First-principles data

Ge$_{3}$Bi$_{3}$SbAs$_{2}$Se$_{12}$, freestanding sheet
functional: r²SCAN
remark: doubtful
ionization energy: 4.94 eV

MgHgSeTe [P3m1, No. 156], (11$\bar{2}$0) facet, 8.9 Å slab
functional: HSEsol
electron affinity (EA): 4.26 eV

HfZrSe$_{3}$Te [Pm, No. 6]
functional: LDA
remark: doubtful
D(E) averaged from about 0.2 eV below to about 0.2 eV above E$_{F}$: 0.170 states/eV per atom

AgInTe2 [I-42d], (110) surface, 6.8 Å film
functional: WC
electron affinity (EA): 4.28 eV

ZrTaB$_{2}$ [R$\bar{3}$m, No. 166], chlorine replacing boron (Cl$_{B}$), Cl doping level: 7.14%
functional: PBE
D(E) averaged from about 0.4 eV below to about 0.4 eV above E$_{F}$: 0.280 states/eV per atom

Ga2AlP2As [P3m1], (11-20) surface, 7.8 Å film
functional: PBE0@PBE
calculated direct band gap: 2.856 eV

SnSi$_{5}$ [P3m1, No. 156], (11$\bar{2}$0) facet, slab thickness 4.0 Å, H-passivated
functional: PBE
electron affinity (EA): 3.04 eV

sphalerite (zinc sulfide), (110) facet, 7.6 Å slab
functional: r2SCAN+rVV10
electron affinity (EA): 3.36 eV
experimental value: electron affinity = 3.8 eV ((110) face, photoemission ionisation energy minus band gap)

Sr$_{2}$Br$_{2}$ClI [P3m1, No. 156]
functional: PET-OMAD-S (machine-learned potential)
highest Gamma-point phonon wavenumber of the calculated cell: 178.8 cm⁻¹

Ag [Fm-3m], Pd substituting for Ag, 1 in 27
functional: PET-OMat-S (machine-learned potential)
substitutional energy: -0.26 eV

Mg$_{2}$CdZnO$_{4}$ [P3m1, No. 156], (11$\bar{2}$0) facet, 4.9 Å slab
functional: PBE0@PBE
calculated direct band gap: 4.184 eV

Sc$_{3}$In$_{3}$AlN$_{7}$ [Cm, No. 8], neutral scandium monovacancy (V$_{Sc}$) (site 2 of 3), supercell size: 28 atoms
functional: PBEsol
maximum spin magnetic moment on a single atom: 0.328 μB

CuAu-ordered Ga$_{2}$SbAs, indium replacing gallium (In$_{Ga}$), substitution level 1/16
functional: r²SCAN
substitutional energy: 0.16 eV

CuPt-ordered InGaP$_{2}$, (11$\bar{2}$0) facet, 6.0 Å slab
functional: LDA
ionization energy: 5.47 eV

Bi$_{2}$InSbTe$_{6}$, freestanding sheet
functional: PBE
cell parameter a: 4.377 angstrom
b-axis length: 7.570 angstrom
z$_{max}$ − z$_{min}$ of the atomic positions: 7.471 angstrom

stibnite antimony trisulfide, freestanding sheet, number of layers: 1
functional: r2SCAN+D3(BJ)
electron affinity (EA): 4.05 eV